Computed values

* tetragonal SrC2 (I4/mmm): PBEsol V/N 18 A^3/atom; vs observed: volume 19.09 Å³/atom (diffraction)
* BaSrCaFeO5 (Imm2): WC mean density of states in a window of roughly ±0.4 eV centred on EF 0.335 states/eV per atom, degree of spin polarisation around EF -79.57 %
* NaTl4Br3I2 (C2/m): rev-vdW-DF2 CBM effective mass 0.51 mₑ
* Ag3NbSe2Te2 (Cmm2): GW (G₀W₀@r2SCAN) calculated VBM–CBM gap 2.1 eV
* Cd4Zn3S5Te2 (R3m), +1% (0001) biaxial strain, out-of-plane dimension fixed: HSE06 calculated min. direct gap 0.513 eV, strain energy per atom 1.898 meV/atom, half-trace of the in-plane stress tensor (compression negative) 1.159 GPa
* CaMgAu2Ga (I-4m2): MACE-MPA-0 (machine-learned potential) c44 20.74 GPa, Poisson's ratio (Voigt–Reuss–Hill average) 0.404
* D022 TaAl3 (I4/mmm): EAM (force field) V/N 17 A^3/atom; vs observed: volume 15.75 Å³/atom (293 K, diffraction)
* CdInPTe (R3m): PBEsol modulus of rigidity (Hill average) 20.47 GPa, VRH Young's modulus 54.21 GPa, c11 81.63 GPa, c12 35.55 GPa, c13 33.03 GPa, c33 96.33 GPa
* NiCuIn4 (P4/mmm), at 1.5 GPa: r2SCAN mean density of states in a window of roughly ±0.2 eV centred on EF 0.333 states/eV per atom
* Pt3Cu (P4/mmm): r2SCAN basal-plane ρλ 4.762 10⁻¹⁶ Ω m², c-axis resistivity–mean free path product 6.375 10⁻¹⁶ Ω m²
* ScZr2MgN (P4/mmm), ε_biax = +2.4% in the (001) plane: PET-OMat-S (machine-learned potential) V/N 19 A^3/atom
* ordered In0.5Al0.25Ga0.25S (I-42m), at the lattice parameters of In2AlGaSe4: rMGGAC mean density of states in a window of roughly ±0.2 eV centred on EF 0.056 states/eV per atom